Computed values

formula; symmetry; system; functional; remark; computed band gap [eV]; observed
ordered Sb2S1.5Te1.5; Cm; 2D form, 2 monolayers; HSE06@PBE; -; 0.57; -
manganese molybdate; P2/c; -; HSE06; "not the ground state; doubtful: so small a gap may close between the k-points"; 0.05; -
PbSiC2; P3m1; -; HSE06@PBE; -; 1.55; -
HfSn2SSe5; -; 2D form; HSE06; -; 1.08; -
NiAgIn; P3m1; (11-20)-oriented surface, d_slab = 6.6 Å; r2SCAN; -; 0.00; -
Mo3Se5S; -; 2D form; PBEsol; -; 1.51; -
ordered Mg0.25Zn0.75O; P3m1; (11-20)-oriented surface, d_slab = 6.6 Å; HSE06@PBE; -; 3.46; Mg0.25Zn0.75O (alloy, wurtzite, P63mc): band gap 3.8 eV (film, 300 K, optical absorption)
lanthanum phosphate; I4_1/amd; -; PBEsol; -; 5.03; LaPO4 (P21/c): band gap 8.7 eV
Sn2GeSiO8; Imm2; -; HSE06; -; 3.54; -
NiAs-type chromium monotelluride; -; (10-10)-oriented surface, d_slab = 10.5 Å; r2SCAN; -; 0.00; bulk CrTe (B8_1 (NiAs type), P63/mmc): band gap 0 eV (metallic, no gap)
1T-tin diselenide; -; 2D form, layer count 1; r2SCAN+rVV10; -; 1.03; SnSe2 (P-3m1): band gap 1.0 eV (n-type)
hexagonal germanium dioxide; -; -; PBE; -; 3.09; band gap 6.6 eV (hexagonal, quartz type)